DFT results

| compound | symmetry | case | lab value | method | remark | result |
|---|---|---|---|---|---|---|
| CaO4Ru | #88 | +0.5% biaxial strain in the (001) plane | - | DFT-HSE06 | - | wavenumber of the lowest-lying optical phonon at the Brillouin zone centre (negative if imaginary) 93.53 1/cm |
| Au3Pt2 | #166 | -2% biaxial strain in the (0001) plane | - | DFT-PBEsol | - | wavenumber of the lowest-lying optical phonon at the Brillouin zone centre (negative if imaginary) 26.78 1/cm |
| CaGeIn4S8 | #160 | - | - | DFT-r2SCAN | without LO-TO splitting | highest phonon wavenumber at q = 0 (without LO–TO splitting) 355 1/cm |
| GaIO6Pb | #149 | -0.5% biaxial strain in the (0001) plane | - | G0W0+BSE | - | binding energy of the lowest Q = 0 exciton 0.540 eV; lowest bright exciton energy 4.358 eV; n(589 nm) with excitonic effects 2.009 |
| Al5GaSn | #123 | - | - | DFT (LDA) | - | formation energy from the elements 0.15 eV per atom |
| Ag4PdRh | #47 | - | - | DFT-r2SCAN | - | electronic DOS in a window of about ±0.2 eV centered on the Fermi energy 0.428 states/eV per atom; spin polarization near the Fermi level -31.67 %; largest local spin magnetic moment μ_spin 0.800 μ_B |
| AlGa4InP6 | #156 | - | - | DFT-r2SCAN | - | wavenumber of the lowest-lying optical phonon at the Brillouin zone centre (negative if imaginary) 44.64 1/cm; mean κ_lat (T = 300 K) 42.01 W/(m·K); basal-plane (⊥ c) lattice thermal conductivity at T = 300 K 50.08 W/(m·K); average lattice thermal conductivity of the isotopically pure crystal at 300 K 43.23 W/(m·K) |
| PdV5 | #65 | at 4.5 GPa | - | DFT-PBEsol | - | wavenumber of the lowest-lying optical phonon at the Brillouin zone centre (negative if imaginary) 145.3 1/cm |
| GeO4Ti | #119 | - | - | rigid-ion Morse (force field) | - | cell volume per atom 10.8 Å^3/atom |
| tetragonal lanthanum vanadate | #141 | +3% uniaxial strain along [001], other dimensions held | unstrained LaVO4 (monoclinic monazite, P21/c): band gap = 3.4 eV (powder, 300 K, diffuse reflectance) | DFT-PBEsol | - | calculated band gap 2.91 eV |
| Sn4CdTe5 | I4/m | - | - | PET-OMat-S (machine-learned potential) | - | formation energy from the elements -0.30 eV per atom |
| Cu4SbSn | #123 | - | - | PET-OMat-S (machine-learned potential) | - | formation energy from the elements 0.11 eV per atom |